Simulation summary

DFT-PBEsol run on Ru2MnGe (No. 225) finished: lattice constant a = 5.929 Å; vs lab value: a = 5.985 Å (powder)